Simulation summary

ordered Sn0.5Ge0.5 (space group R-3m), +3% biaxial strain in the (0001) plane | GFN1-xTB (tight binding) | volume: 29.6 Å³ per atom
wurtzite GaN, +1% biaxial strain in the (0001) plane | RPBE+D3 | volume: 12.3 Å³ per atom; vs expt.: unstrained GaN (P63mc): volume = 11.52 Å³/atom (diffraction)